Formula  Symmetry  Case  Theory  Remark  Result  experiment
Cu3Au-type VPt3 (1 1 1) surface  -  slab thickness = 6.7 Å  BLYP  doubtful  work function Φ 4.71 eV  -
YNi2Si2  I4/mmm  Sb incorporated on the Si sublattice, 1-in-10 replacement  MS2  -  electronic density of states near the Fermi level (within about 0.4 eV) 0.539 states/eV per atom  -
NiZnSn2  P-3m1  -  PET-OMat-S (machine-learned potential)  -  C44 32.52 GPa  -
SnHfO4 (1 1 0) surface  I41md  slab thickness = 4.8 Å  revPBE  -  ionization energy 7.46 eV  -
ordered Si0.25Ge0.75O2  P3  -  GGA-PBEsol  -  calculated band-gap energy 3.44 eV  -
Cu3Zn3P4  P-43m  -  DFT-LDA  -  electronic density of states near the Fermi level (within about 0.4 eV) 0.378 states/eV per atom  -
Tl6SeI5  P1  pair in the middle configuration  r²SCAN+rVV10  -  shortest Se–Se distance 4.311 Å  -
InGa5N6  Cm  neutral vacant N site (site 2 of 6), 36-site supercell, all Δμ = 0 relative to the elemental phases  DFT-LDA  doubtful: it includes the strain energy of another functional's geometry  formation enthalpy 4.16 eV  -
4H-NbSe2  P-6m2  sheet, 3 layers  GGA-PBEsol  -  work function Φ 5.63 eV  NbSe2 (P63/mmc): work function 5.9 eV
Mg2AsH  P4/mmm  Se substituting for As, 1 in 8  r²SCAN  doubtful: it includes the strain energy of another functional's geometry  substitution energy -0.68 eV  -
MgHgSeTe  P3m1  Al incorporated on the Mg sublattice, x_Al = 25%  r²SCAN  -  length of lattice vector a 4.511 Å; c-axis length 7.171 Å; average of the 4 shortest interatomic distances from the doping site 2.606 Å; change in cell volume per atom 0.672 %  -
ScInN2  P3m1  -  GGA-PBEsol  -  bulk modulus B 113 GPa  -